Simulation summary

Calculations on the (001) surface of RhPtPd4 in C2/m (8.4 Å film) with HSE12 yield a calculated bandgap of 0.00 eV.

Calculations on the (100) MgMnGe surface in #129 (3.8-Å-thick slab) with DFT (PBEsol) yield a calculated bandgap of 0.00 eV.

Calculations on the (11-20) Cd₃STe₂ surface in #156 (4.4-Å-thick slab) with HISS yield a calculated bandgap of 3.17 eV.

Calculations on the (110) PbHfO₃ surface in #12 (14.9-Å-thick slab) with HSE06 hybrid DFT yield a calculated bandgap of 3.49 eV. Measurements on bulk PbHfO3 (perovskite, Pbam) find a band gap of 3.4 eV (optical measurement).

With DFT (PBEsol), we obtain for the (110) Nb₃Cu₂ surface in #139 (6.9-Å-thick slab) a calculated bandgap of 0.00 eV.

Calculations on the (100) surface of Nb2Ir2In in P4/mbm (3.8 Å film) with rev-vdW-DF2 yield a calculated bandgap of 0.00 eV.

With rev-vdW-DF2, we obtain for the (100) CaMgIn surface in #129 (8.9-Å-thick slab) a calculated bandgap of 0.00 eV.

With HSE06 hybrid DFT, we obtain for a 2D form of ZrMoTe₄ in #8 (2-layer slab) a calculated bandgap of 0.00 eV.

Calculations on Au3Al2 in Pnma with r2SCAN meta-GGA yield a calculated bandgap of 0.00 eV.

With r2SCAN meta-GGA, we obtain for the (10-10) La₃RuIn surface in #194 (19.5-Å-thick slab) a calculated bandgap of 0.00 eV.

Calculations on a (100)-cut slab of YCu₂Si₂ (~8 Å thick, outermost Cu replaced by Ni) with r2SCAN meta-GGA yield a calculated bandgap of 0.00 eV.

With AM05, we obtain for ordered Ta₀.₅Nb₁.₅O₅ in #6 a calculated bandgap of 2.67 eV.

Calculations on the (001) CsO₃ surface in #14 (7.7-Å-thick slab) with HSE06 hybrid DFT (remark: doubtful: the cells may differ in a second way, such as a distortion that only some of them made, so their differences needn't come from the stated change) yield a calculated bandgap of 1.25 eV.

With HSE06 hybrid DFT, we obtain for the (110) CaIrP surface in #109 (11.7-Å-thick slab) a calculated bandgap of 0.00 eV.

With vdW-DF2, we obtain for CuBi₃O₆ in #10 a calculated bandgap of 0.53 eV.

With SG4, we obtain for a (100)-cut slab of Zr₂PtSi₂Ge (thickness ≈ 8 Å, indices referred to the ordered cell) a calculated bandgap of 0.00 eV.